DFT results

Formula, Symmetry, System, Theory, Remark, Calculated band gap [eV], lab value
Si12B13O24N13, "P-6, No. 174", -, DD-r2SCANH, -, 6.4, -
K3Nb2O6F, "I4/mmm, No. 139", -, r2SCAN meta-GGA, -, 2.1, -
Ba4Sb2O, "I4mm, No. 107", start: r²SCAN, GW (G₀W₀@r2SCAN), -, 1.6, -
MnAl30GeO48, "P1, No. 1", -, HSE06 hybrid DFT, -, 4.4, -
PbV2O6, "C2/c, No. 15", -, r2SCAN meta-GGA, -, 2.2, PbV2O6 (Pnma): band gap 2.6 eV
BaTm2Se4, Pnma, -, HSE06 hybrid DFT, 4f levels left out, 2.1, -
SrPbTe2, "I41/amd, No. 141", -, DD-r2SCANH with spin-orbit coupling, -, 1.4, -
Sr12PdSn5O24, "P-1, No. 2", -, r2SCANh, -, 3.3, -